LiBrO4·3H2O (P63mc): theory against experiment

Volume. Calculations give 9.13 Å³/atom with r2SCAN+rVV10 and 9.28 Å³/atom with r2SCAN+D4. Experiment gives 9.84 Å³/atom (296 K, diffraction).